DFT results

K2MgHfTe4 (I-42m) by DFT-PBEsol -> static ε_r 9.8
CdY2O4 (Cmcm) by RS-DDH -> computed band gap E_g 4.94 eV
Sc2InAlN4 (Cmmm) by PET-OMat-S (machine-learned potential) -> G_VRH 131.8 GPa, modulus of elasticity (Hill average) 321.9 GPa, isotropic Poisson ratio (VRH) 0.222, polycrystalline longitudinal elastic wave velocity v_l 8.301 km/s, polycrystalline shear wave velocity 4.964 km/s, Debye temperature from elastic constants 731.6 K
tetragonal PdO (P42/mmc) by r2SCAN0 -> V/N 12.3 Å³ per atom; vs measured: volume 12.23 Å³/atom (diffraction)
ZnCdSeTe (R3m) by DFT (LDA) -> computed band gap E_g 0.00 eV
RbCl2F (P4/mmm), uniaxial strain ε = +0.5% along [100] by SCAN -> strain energy 0.007 meV/atom, longitudinal stress in uniaxial tension (+) or compression (−) 0.125 GPa
half-Heusler YPtSb by PET-OMat-S (machine-learned potential) -> V/N 24.1 Å³ per atom; vs measured: volume 23.05 Å³/atom (diffraction)
GaAsO3 (R3m) by SCAN -> V/N 12.4 Å³ per atom